cubic Ga4Mn (Im-3m, #229), shear strain of +4.5% between the [110] and [001] directions by r²SCAN+rVV10 (remark: not the ground state) => net magnetic moment 0.17 μB/atom
tetragonal silver aluminum selenide (P-4m2, #115), +1.5% equibiaxial strain in (001) by GGA-PBEsol => median energy of the optical transitions 4.759 eV, energy relative to the unstrained cell 1.808 meV/atom, mean in-plane stress, positive in tension 0.847 GPa
orthorhombic selenium dioxide (Pmc21, #26), +2% biaxial strain in (010), no Poisson relaxation by HSE06+D3 => onset of strong absorption (10 per μm) 5.587 eV, reflectance at 589 nm 9.524 %, refractive index at 589 nm 1.893, extinction coefficient at 589 nm 0.000, refractive index at 193 nm 2.364, extinction coefficient at 193 nm 0.862; vs experimental value: unstrained SeO2 (P42/mbc): refractive index 1.76 (at 589 nm)
hexagonal AsHInNa (P63mc, #186) by r²SCAN => elastic Debye temperature 265.5 K
orthorhombic CSnTi2 (Ama2, #40) by WC => density of states within about 0.2 eV of the Fermi level 0.856 states/eV per atom
trigonal Ga2SeTe (P3m1, #156) by PBEsol+D3 => computed smallest direct gap 0.266 eV; vs experimental value: GaTe0.5Se0.5 (alloy, monoclinic, C2/m): band gap 1.8 eV (nanostructure, photoluminescence)
Hg2Ge2PAs3 (C2), C2 order with 42% unlike pairs by r²SCAN => volume 24.7 Å³/atom
cubic Cr7Ni (Im-3m, #229) by r²SCAN (remark: doubtful) => volume 12.9 Å³/atom
trigonal Ag3PrSb2 (P-3m1, #164) by r²SCAN => volume 23.7 Å³/atom
tetragonal Al2Ga2Lu (I4/mmm, #139) by r²SCAN => volume 18.3 Å³/atom
orthorhombic AuCuS (Cmcm, #63) by GGA-PBEsol => lattice constant a 3.880 Å, lattice constant b 6.981 Å, lattice constant c 7.928 Å, density 9.050 g/cm³, mean distance to the nearest neighbour 2.292 Å
triclinic C38H40Cl6N6O2S2 (P-1, #2), under 1 GPa by rVV10 => lattice constant a 7.981 Å, lattice constant b 9.500 Å, lattice constant c 13.71 Å, density 1.581 g/cm³, mean distance to the nearest neighbour 1.204 Å, shortest distance from Cl to its first shell of neighbours 1.779 Å; vs experimental value: C38H40Cl6N6O2S2 (P-1): a = 8.365, b = 10.028, c = 14.09 Å (single crystal, 173 K, single-crystal X-ray diffraction, on the paper's own axes)
monoclinic GeSi2Sn (P2/m, #10), +1% equibiaxial strain in (010) by r²SCAN => energy relative to the unstrained cell 2.086 meV/atom, mean in-plane stress, positive in tension 1.479 GPa
Pb2CdSn2S5 (R-3m), +1% biaxial strain in the (0001) plane, other dimensions held by HSE => mean distance to the nearest neighbour 2.904 Å, shortest distance from Sn to its first shell of neighbours 2.921 Å, longest distance from Sn to its first shell of neighbours 2.926 Å
Na2SnTe3 (Cmc21) by GGA-PBEsol (remark: doubtful) => mean electron effective mass 1.55 m_e
C30H36Br2N2O4 (P-1), at 1 GPa by HISS (remark: doubtful) => hole mass (harmonic mean over directions) 1.964 m_e
TiCoPtAl (Pmma), -0.75% uniaxial strain along [010] by r²SCAN => longest distance from Pt to its first shell of neighbours 2.892 Å, mean transverse strain 0.297 %
orthorhombic Co6NbTa (Pmm2, #25) by OFR2 (remark: doubtful: it includes the strain energy of another functional's geometry) => formation energy -0.12 eV/atom
Cs2ZnSi (Cmcm) by PET-MAD-S 1.6 (machine-learned potential) => lowest optical phonon at the zone centre (negative if imaginary) 39.32 cm⁻¹
rhombohedral CF2Sc2 (R-3m, #166), shear strain of +0.75% between the [11-20] and [0001] directions by GLLB-SC (remark: doubtful) => hole mass (harmonic mean over directions) 1.224 m_e
monoclinic C10H6Tl2F4N4 (C2/m, #12), under 4 GPa by DFT-LDA (remark: doubtful) => hole mass (harmonic mean over directions) 2.028 m_e
rhombohedral FSiSr (R-3m, #166) by DFT-LDA => computed band gap 0.38 eV
rhombohedral Ge3H3S6Sc (R3m, #160) by r²SCAN => volume 25.0 Å³/atom
rhombohedral Li4Zn3 (R-3m, #166), starting from the C2/m structure by PET-OMAD-S (machine-learned potential) => lowest optical phonon at the zone centre (negative if imaginary) 94.19 cm⁻¹
trigonal Pb2Se3Sn (P-3m1, #164) by DFT-LDA => bulk modulus 59 GPa
monoclinic Cd2HgS4Zn (Cm, #8) by HSE => volume 24.2 Å³/atom
triclinic Ga2O11Si4 (P-1, #2) by HSE06+D3 => density 3.057 g/cm³, mean distance to the nearest neighbour 1.638 Å, lattice constant a 5.266 Å, lattice constant b 5.267 Å, lattice constant c 9.656 Å, mean distance from the Ga site to its 5 nearest neighbours 1.895 Å
Fe2NiSn3 (Cmmm) by DFT-LDA => net magnetic moment 0.35 μB/atom
monoclinic RaSSrTe (Cm, #8) by GGA-PBEsol => hole mass (harmonic mean over directions) 0.435 m_e, energy relative to the R3m order 18.99 meV/atom
orthorhombic Hg2Te3Zn (Cmc21, #36) by PET-MAD-S 1.6+D3(BJ) (machine-learned potential) (remark: without LO-TO splitting) => highest zone-center phonon frequency 183 cm-1
trigonal Re2S3Sn2Te5 (P3m1, #156) by r²SCAN+rVV10 => formation energy 0.02 eV/atom
monoclinic Ag4Al3GaTe8 (Cm, #8) by r²SCAN => shortest distance from Ag to its first shell of neighbours 2.735 Å, longest distance from Ag to its first shell of neighbours 2.841 Å